Simulation summary

Within PBEsol, Sc2SiO5 (space group Cmc21) is found to have a theoretical direct band gap of 4.119 eV. Within BEEF-vdW, orthorhombic molybdenum tungsten nitride (Mo2WN6) (space group C222) is found to have a mean atomic volume of 21 A^3/atom. trigonal cesium potassium bismuth fluoride (CsKBiF6) (space group P3m1) was studied in r2SCAN+D3(BJ) (remark: doubtful: the average over energy may be far from the value at the Fermi level itself, and can even change the other way), where its DOS near E_F (about ±0.4 eV) equals 0.292 states/eV per atom. Within PBEsol, monoclinic intermetallic PdPt2Sn4 (space group Cm) is found to have a theoretical VBM–CBM gap of 0.0 eV. orthorhombic vanadium disilicide (space group Fddd) was studied in AM05, where its DOS near E_F (about ±0.2 eV) equals 0.494 states/eV per atom. Within r2SCAN, trigonal Ga2InN2As (space group P3m1) (+3.6% (10-10) biaxial strain) is found to have a lowest ω_opt(Γ) (< 0 if imaginary) of 63.42 1/cm. trigonal intermetallic Mo2Ru3Ni (space group P3m1) ([11-20], [1-100] shear strain component = +1.5%) was studied in PBEsol (remark: without LO-TO splitting), where its highest Γ-point phonon frequency equals 257 1/cm. Within PBEsol, cubic palladium thallium fluoride (PdTl2F6) (space group Fm-3m) (-0.75% uniaxial strain parallel to [110]) is found to have an E_strain of 0.058 meV per atom and a uniaxial stress (tension positive) of -0.139 GPa. Within LDA, tetragonal Zr2CP (space group P4/mmm) (remark: doubtful: it includes the strain energy of another functional's geometry) is found to have a formation energy referenced to the Fm-3m phases of ZrC and ZrP of 257.7 meV per atom. Within PBEsol, LaCoO3 (space group Imma) is found to have a mean atomic volume of 11 A^3/atom. In experiments on LaCoO3 (Pm-3m), the volume is 11.15 Å³/atom (diffraction). HfZrN2 (space group P4/mmm) was studied in PBEsol, where its Drude plasma frequency for light polarized along c equals 9.097 eV, its (ρλ)_avg over directions equals 6.497 10⁻¹⁶ Ω m², its resistivity–mean free path product in the basal plane equals 6.508 10⁻¹⁶ Ω m², its (ρλ)_c equals 6.475 10⁻¹⁶ Ω m², its E − E(P63/mmc) equals 37.99 meV per atom and its Poisson's ratio ν_H in the Hill approximation equals 0.253. monoclinic tantalum oxide (Ta6O) (space group C2/m) (-1.2% (001) biaxial strain) was studied in r2SCAN, where its lattice parameter along the a axis equals 4.819 Å, its cell length b equals 9.527 Å, its lattice parameter c equals 4.929 Å, its mass density equals 16.25 g/cm^3, its average distance from each atom to its closest neighbor equals 2.165 Å and its shortest Ta nearest-neighbour distance equals 2.055 Å. infinite-layer CuSrO2 (space group P4/mmm) (+2.25% uniaxial strain parallel to [100]) was studied in r2SCAN, where its theoretical VBM–CBM gap equals 0.0 eV. As measured, unstrained CuSrO2 (phase not stated) has an optical gap of 1.8 eV. Within HSE06, Fr6H2Br3Cl (space group Cm) is found to have a theoretical VBM–CBM gap of 3.5 eV. Within LAK, cubic Sc4PS3 (space group Pm-3m) (remark: doubtful: it includes the strain energy of another functional's geometry) is found to have a formation enthalpy of -1.9 eV/atom. Y2C3N6 (space group C2/m) (-4.5% biaxial strain in the (001) plane, other dimensions held) was studied in HISS (remark: without LO-TO splitting), where its highest Γ-point phonon frequency equals 2230 1/cm. cubic intermetallic LiScCuAl (space group F-43m) was studied in HSE12s, where its bulk modulus B_0 equals 79 GPa. Within PET-OMat-S (machine-learned potential), MoPd8 (space group I4/mmm) (remark: without LO-TO splitting) is found to have a highest Γ-point phonon frequency of 204 1/cm. Within PET-OMat-S (machine-learned potential), tetragonal intermetallic TaNb3W2Zn2 (space group I4mm) is found to have a transverse wave speed c_T in a polycrystalline solid of 2.491 km s⁻¹ and a Debye temperature derived from elastic moduli of 324.1 K. Within PBEsol, trigonal intermetallic Mn2FeNi9 (space group P-3m1) is found to have a bulk modulus B_0 of 210 GPa. TiSi2S6 (space group P-31m) was studied in HSE06, where its VRH shear modulus G equals 68.47 GPa, its Young's modulus E in the Hill approximation equals 171.0 GPa, its stiffness matrix element C11 equals 212.9 GPa, its stiffness matrix element C12 equals 79.71 GPa, its stiffness matrix element C13 equals 69.40 GPa and its stiffness matrix element C33 equals 168.1 GPa. Within AM05, rhombohedral intermetallic Y2MoAl3 (space group R-3m) is found to have a formation enthalpy of -0.4 eV/atom. trigonal Te4As3PI4 (space group P3m1) (+2.4% strain along [1-100], no Poisson relaxation) was studied in r2SCAN+D4, where its theoretical direct band gap equals 1.153 eV. Within PBEsol, orthorhombic tungsten iron boride (W2FeB2) (space group Immm) is found to have a mass density of 14.59 g/cm^3, an average distance from each atom to its closest neighbor of 2.096 Å, a lattice parameter along the a axis of 3.145 Å, a cell length b of 4.551 Å, a lattice parameter c of 7.080 Å and a ⟨d⟩ from the Fe site to its 4 NNs of 2.064 Å.